First-principles data

| Compound | Symmetry | System | Functional | Remark | Calculated band-gap energy [eV] | experimental value |
|---|---|---|---|---|---|---|
| cubic TiS2 | Fd-3m, cubic | -0.8% uniaxial strain parallel to [001] | ωB97X | - | 4.2 | unstrained TiS2 (1T, P-3m1): band gap 0.17 eV |
| Bi2OS2 | P4/nmm | - | vdW-DF-C09 | - | 0.9 | band gap 0.99 eV (tetragonal layered, CeOBiS2 type, powder, diffuse reflectance) |
| La2MnPd3P4 | P-4m2 | - | PBEsol+DMFT | not the ground state | 0.0 | - |
| TaNbN | Cm, monoclinic | ε_biax = +1.5% in the (001) plane | DFT-r2SCAN | - | 0.0 | - |
| Li2CdGeSe2Te2 | Fmm2 | - | HSE12s | - | 1.4 | - |
| Bi2O2S | Pnnm, orthorhombic | - | HLE16 | - | 1.4 | - |
| ZnS2C2O6F6 | R-3 | - | HSE06+D3(BJ) | - | 8.2 | - |
| YTeF | P63/mmc, hexagonal | - | DFT-r2SCAN | - | 0.9 | - |